{"formula": "TiO₂", "sg": "Pnma", "case": "(0 1 0) surface, 5.6 Å thick film", "xc": "hybrid DFT (HSE06)", "calculated lowest direct bandgap [eV]": 5.113, "experimental value": "bulk TiO2 (anatase, I41/amd): smallest direct gap 3.98 eV (experiment quoted from earlier work)"}
{"formula": "Ag5Pb2O6", "sg": "P-31m", "case": "neutral O vacancy, 26-atom cell", "xc": "DFT (r2SCAN)", "DOS within ~0.4 eV of EF [states/eV per atom]": 0.171}
{"formula": "Pd₃Zn", "sg": "P6₃/mmc", "case": "(0001) surface, 9.0 Å thick film", "xc": "DFT (LDA)", "remark": "doubtful: it includes the strain energy of another functional's geometry", "surface formation energy [J/m^2]": 1.7}
{"formula": "BaMn₂P₂", "case": "film with its surfaces parallel to the (101) planes, thickness ~7 Å, Sb replacing the outermost P atoms", "xc": "DFT (PBEsol)", "DOS within ~0.2 eV of EF [states/eV per atom]": 0.797, "electron spin polarization in an energy window around EF [%]": -31.83, "maximum local spin moment [Bohr magnetons]": 2.785}
{"formula": "In₂Al₂P₃Bi", "sg": "Pm", "case": "neutral Al-on-In antisite (next to 1 Bi and 3 P), 32 atoms/cell", "xc": "HSE06@PBE", "calculated widest band gap in the vicinity of the Fermi level [eV]": 0.792, "calculated energy gap between occupied and unoccupied states [eV]": 0.792}
{"formula": "RuNiSi₂", "sg": "Pmn2₁", "case": "(0 1 0) surface, 5.5 Å thick film", "xc": "DFT (PBE)", "work function φ [eV]": 4.8}
{"formula": "Ni₂AuSn", "sg": "Cmcm", "xc": "DFT (PBEsol)", "lowest zone-center optical phonon frequency (negative if imaginary) [1/cm]": 48.41}
{"formula": "GeSi₅", "sg": "P3m1", "case": "neutral Ge-site vacancy, 24 atoms/cell", "xc": "SCAN", "remark": "doubtful", "cell spin magnetic moment [Bohr magnetons]": 0.221, "maximum local spin moment [Bohr magnetons]": 0.104}
{"formula": "CdZnSeTe", "sg": "P3m1", "case": "(11-20) surface, 8.7 Å thick film", "xc": "PET-OMat-S (machine-learned potential)", "surface formation energy [J/m^2]": 0.2}
{"formula": "ZrTiN2", "sg": "P-6m2", "case": "(11-20) surface, 7.6 Å film", "xc": "DFT (PBEsol)", "work function φ [eV]": 3.6}
{"formula": "SrCaMg₂O₈", "sg": "P-1", "xc": "DFT (PBE)", "hole effective mass (harmonic mean over directions) [m0]": 1.397}
{"formula": "WReS₂TeSe", "sg": "Pm", "xc": "r2SCAN+rVV10", "DOS within ~0.4 eV of EF [states/eV per atom]": 0.394}